Computed values

At the r2SCAN+U level, monoclinic TiRuO₄ (P2₁/c) shows a shear modulus of 106 GPa and a Young's modulus of 278 GPa.
Experimentally, GeO2 (P42/mnm) has a volume of 9.26 Å³/atom (diffraction). At the DFT-r2SCAN level, rutile GeO₂ (P4₂/mnm) shows a volume of 9.3 Å³ per atom.
According to DFT-r2SCAN, the (101̄1) rhombohedral LiBi₂OsO₆ surface (R3) has a surface energy of 0.53 J/m².
At the r2SCAN+rVV10 level, trigonal NbCoP₂ (P3̄m1) shows a density of 6.48 g/cm³, a cohesive energy of 5.51 eV/atom and a states at Fermi level of 0.555 per eV per atom.